First-principles data

- cubic Laves phase Pd$_2$Sr: DFT (r2SCAN) volume 20.3 Å³ per atom [experimental value: volume 19.97 Å³/atom (diffraction)]
- Sn$_2$GeSiO$_8$ (space group P-4m2): DFT-PBEsol volume 23.5 Å³ per atom
- CaSrTi2O6 (space group Amm2), -3% biaxial strain in the (001) plane: DFT-PBEsol volume 11.2 Å³ per atom
- Co$_6$ZrGe$_3$Si$_3$ (space group P-6m2), +2% (0001) biaxial strain: DFT-PBEsol volume 12.6 Å³ per atom
- Mg3Cd4HgSe8 (space group Pm), +2% biaxial strain in the (010) plane: SevenNet-0 (machine-learned potential) volume 29.5 Å³ per atom
- wurtzite MgTe: DFT-PBE (remark: doubtful) volume 34.5 Å³ per atom [experimental value: volume 32.42 Å³/atom (diffraction)]
- SnWS$_3$Se (space group P3m1): PBE+D3(BJ) volume 20.1 Å³ per atom
- CuInS2 (space group P63/mmc): PBEsol+U volume 22.6 Å³ per atom [experimental value: CuInS2 (I-42d): volume 21.22 Å³/atom (diffraction)]
- Ti2CN (space group R-3m), -3% biaxial strain in the (0001) plane: CHGNet 0.3.0 (machine-learned potential) volume 9.6 Å³ per atom
- Cr$_2$MgO$_4$ (space group Fd-3m), -2.4% uniaxial deformation along [111]: rigid-ion Morse (force field) (remark: not the ground state) volume 10.4 Å³ per atom [experimental value: unstrained Cr2MgO4 (Fd-3m): volume 10.33 Å³/atom (diffraction)]
- Ag$_2$NaBr$_2$I (space group P3m1), +2% (11-20) biaxial strain: DFT-PBEsol volume 26.0 Å³ per atom
- HgPbTe$_2$ (space group R3m): PBE+D3(BJ) volume 37.6 Å³ per atom
- W2Mo2Ru3Rh (space group Pm): PET-OMat-S (machine-learned potential) volume 14.9 Å³ per atom
- Bi$_2$In$_2$Ag$_3$Co$_3$ (space group Pmm2): DFT-PBEsol volume 19.0 Å³ per atom
- TaNbVN3 (space group P3m1): DFT (LDA) volume 9.8 Å³ per atom
- GeSSe (space group Cc): DFT-PBEsol volume 25.1 Å³ per atom